First-principles data

Within HSE06 hybrid DFT, monoclinic Sr6Te3Se2S (#12) is found to have a calculated direct band gap of 2.65 eV, a calculated Eg (with SOC) of 2.22 eV and a calculated smallest direct gap including spin–orbit coupling (SOC) of 2.46 eV.

orthorhombic RbSrCl3 (#62) was studied in HSE06 hybrid DFT, where its calculated direct band gap equals 6.79 eV and its calculated Eg (with SOC) equals 6.76 eV.

Within HSE06 hybrid DFT, tetragonal MgBeH4 (#141) is found to have a calculated direct band gap of 5.76 eV and a calculated Eg (with SOC) of 5.07 eV.

Within HSE06 hybrid DFT, rhombohedral MnTi3Sn2(PO4)6 (#146) is found to have a calculated direct band gap of 2.90 eV and a calculated Eg (with SOC) of 2.89 eV.

monoclinic MgCd2O3 (#9) was studied in HSE06 hybrid DFT, where its calculated direct band gap equals 2.01 eV and its calculated Eg (with SOC) equals 2.00 eV.

Within HSE06 hybrid DFT, monoclinic C11H10BrNO2 (#4) is found to have a calculated direct band gap of 4.00 eV and a calculated Eg (with SOC) of 3.88 eV.

Within HSE06 hybrid DFT, CuV(PO4)2 (P21/m) is found to have a calculated direct band gap of 2.74 eV.

Ra3Os2O9 (R-3m) was studied in HSE06 hybrid DFT, where its calculated direct band gap equals 1.09 eV.

Within HSE06 hybrid DFT, monoclinic Tl2Hg3F8 (#12) is found to have a calculated direct band gap of 3.01 eV, a calculated Eg (with SOC) of 2.89 eV and a calculated smallest direct gap including spin–orbit coupling (SOC) of 2.99 eV.

Within r2SCAN+rVV10, triclinic RbNpI2Br6 (#2) is found to have a calculated direct band gap of 0.60 eV and a calculated Eg (with SOC) of 0.42 eV.

orthorhombic CsAg2Cl3 (#71) was studied in HSE06 hybrid DFT, where its calculated direct band gap equals 3.72 eV and its calculated Eg (with SOC) equals 3.02 eV.

Cu(C4H4N2)(SCN) (P21) was studied in HSE06 hybrid DFT, where its calculated direct band gap equals 2.50 eV and its calculated Eg (with SOC) equals 2.50 eV.

Within r2SCAN+rVV10, monoclinic TlAsO2 (#9) is found to have a calculated direct band gap of 2.92 eV and a calculated Eg (with SOC) of 2.47 eV.

Within HSE06 hybrid DFT, monoclinic C12H10CdCl2N2O6 (#14) is found to have a calculated direct band gap of 4.79 eV and a calculated Eg (with SOC) of 4.59 eV.

Within HSE06 hybrid DFT, double perovskite Ba2NiMoO6 is found to have a calculated direct band gap of 3.77 eV.

Within HSE06 hybrid DFT, Ca2SiS8O28 (P21/c) is found to have a calculated direct band gap of 7.29 eV and a calculated Eg (with SOC) of 7.29 eV.

Within r2SCAN+rVV10, orthorhombic GaSF (#58) is found to have a calculated direct band gap of 3.60 eV.

CaNbVO6 (P-31c) was studied in r2SCAN meta-GGA, where its calculated direct band gap equals 2.53 eV.

When SiO2 (P42/mnm) is measured, the optical gap is 8.75 eV (single crystal, 290 K, optical absorption threshold). orthorhombic SiO2 (#64) was studied in r2SCAN meta-GGA, where its calculated direct band gap equals 6.12 eV.

Within r2SCAN+rVV10, K3Ce3ZrS8 (R-3m) is found to have a calculated direct band gap of 0.46 eV.

Within HSE06 hybrid DFT, tetragonal CuIn3Sb2Te2 (#115) is found to have a calculated direct band gap of 0.56 eV, a calculated Eg (with SOC) of 0.31 eV and a calculated smallest direct gap including spin–orbit coupling (SOC) of 0.31 eV.

TaNbO5 (Pnma) was studied in r2SCAN meta-GGA, where its calculated direct band gap equals 3.00 eV and its calculated Eg (with SOC) equals 2.97 eV.

SrCaV(PO4)2 (P-1) was studied in HSE06 hybrid DFT, where its calculated direct band gap equals 3.96 eV.

orthorhombic ZnC4N6 (#62) was studied in GW (G0W0@r2SCAN), where its calculated direct band gap equals 7.81 eV, its quasiparticle renormalization factor Z at the VBM equals 0.80, its CBM quasiparticle weight Z equals 0.85, its calculated Eg (with SOC) equals 7.69 eV and its calculated smallest direct gap including spin–orbit coupling (SOC) equals 7.81 eV.